First-principles data

When VMoNbC3 (No. 44) is calculated with OFR2, the D(E) averaged from about 0.2 eV below to about 0.2 eV above E_F is 0.547 states/eV per atom. When Pt5InGe (No. 123) is calculated with AM05, the cell volume per atom is 16 A^3/atom. We ran evGW0@r²SCAN on ferroelectric LiTaO3 ((10-10)-plane biaxial strain: -0.8%) and found that its calculated smallest valence-to-conduction band gap at the same k-point is 5.958 eV. Experiment gives unstrained LiTaO3 (R3c) a smallest direct gap of 4.9 eV (298 K). When Ga5B2As4Sb3 (No. 160) is calculated with SevenNet-l3i5 (machine-learned potential), the Hill-averaged shear modulus G_H is 20.87 GPa, the Young's modulus (Voigt–Reuss–Hill average) is 56.48 GPa, the elastic tensor component C11 is 89.27 GPa, the elastic tensor component C12 is 52.47 GPa, the elastic tensor component C13 is 44.68 GPa and the elastic tensor component C33 is 116.1 GPa. We ran HSE06 on Ag2CdSiSeTe3 (No. 8) ((100)-plane biaxial strain: -2.4%) and found that its calculated smallest valence-to-conduction band gap at the same k-point is 1.223 eV, its energy difference ΔE with respect to the unstrained lattice is 8.309 meV atom⁻¹ and its half-trace of the in-plane stress tensor (compression negative) is -1.821 GPa. We ran LDA on Ra2YPO6 (No. 225) and found that its calculated smallest valence-to-conduction band gap at the same k-point is 4.396 eV. When Y4RuZn3 (No. 123) is calculated with PET-OMat-S (machine-learned potential), the lowest zone-center optical phonon frequency (negative if imaginary) is 52.00 1/cm. When Zr3Mo (No. 71) is calculated with revTPSS, the D(E) averaged from about 0.2 eV below to about 0.2 eV above E_F is 1.048 states/eV per atom and the average Fermi velocity is 3.585 10⁵ m/s. We ran CHGNet 0.3.0 (machine-learned potential) on Si3C (No. 44) ((001)-plane biaxial strain: -3%) and found that its cell volume per atom is 14 A^3/atom. We ran HISS on zincblende BAs (uniaxial strain ε = -1.5% along [001]) and found that its cell volume per atom is 13 A^3/atom. When unstrained BAs (F-43m) is measured, the volume is 13.63 Å³/atom (diffraction). When YPdP (No. 216) is calculated with PBEsol, the calculated smallest valence-to-conduction band gap at the same k-point is 0.855 eV. When Ca4TeSI2 (No. 10) is calculated with PBEsol, the D(E) averaged from about 0.4 eV below to about 0.4 eV above E_F is 0.461 states/eV per atom. We ran SevenNet-0 (machine-learned potential) on Sc3Mn2Pd (No. 123) (remark: doubtful: it relaxed to a cell whose proportions differ from the given one's by over 8%) and found that its cell volume per atom is 17 A^3/atom. We ran RPA@r²SCAN on C49-TiSi2 and found that its heat of formation is -0.5 eV per atom. Measurements on TiSi2 (Fddd) find a formation enthalpy of -160 kJ/mol, or -0.554 eV/atom (mass spectrometry). We ran r2SCAN on Ga2AlN3 (No. 44) ((001)-plane biaxial strain: -1%) and found that its distance from Al to its farthest first-shell neighbor is 1.889 angstrom and its ε_zz (z normal to the (001) plane) is 1.053 %. We ran r2SCAN on Gd3KNa2S6 (No. 12) and found that its hole effective mass (harmonic mean over directions) is 0.542 mₑ, its Hill-averaged shear modulus G_H is 29.80 GPa, its Young's modulus (Voigt–Reuss–Hill average) is 73.55 GPa, its maximum local spin moment is 6.998 μB, its Poisson's ratio from the Hill-averaged bulk and shear moduli is 0.234 and its longitudinal sound velocity v_l (polycrystalline) is 4.502 km/s. When ThSe2Cl2 (No. 12) ((001)-plane biaxial strain: -3%) is calculated with r²SCAN+D3(BJ), the cell parameter a is 6.737 angstrom, the cell length b is 12.95 angstrom, the lattice parameter c is 6.951 angstrom, the density is 5.373 g cm⁻³, the ⟨d_NN⟩ is 2.599 angstrom and the d_min(Cl–first shell) is 2.757 angstrom. We ran r2SCAN on Nb3Pt2 (No. 139) and found that its D(E) averaged from about 0.2 eV below to about 0.2 eV above E_F is 0.679 states/eV per atom. When ZrTe2S6 (No. 12) ((001)-plane biaxial strain: -3%, cell clamped out of plane) is calculated with rVV10, the lowest zone-center optical phonon frequency (negative if imaginary) is 43.80 1/cm. We ran optB88-vdW on W2B (I4/mcm) and found that its D(E) averaged from about 0.2 eV below to about 0.2 eV above E_F is 0.576 states/eV per atom. We ran r2SCAN on Li3PO4 (No. 121) (remark: doubtful) and found that its hole effective mass (harmonic mean over directions) is 8.128 mₑ. When NbRu3 (No. 25) is calculated with MS0, the D(E) averaged from about 0.2 eV below to about 0.2 eV above E_F is 0.972 states/eV per atom and the average Fermi velocity is 3.845 10⁵ m/s. We ran PET-MAD-S 1.6+D3(BJ) (machine-learned potential) on Rb4HCl3 (No. 65) and found that its cell volume per atom is 34 A^3/atom. We ran PET-OMat-S (machine-learned potential) on ScRu2RhB2 (No. 65) and found that its compression modulus is 220 GPa.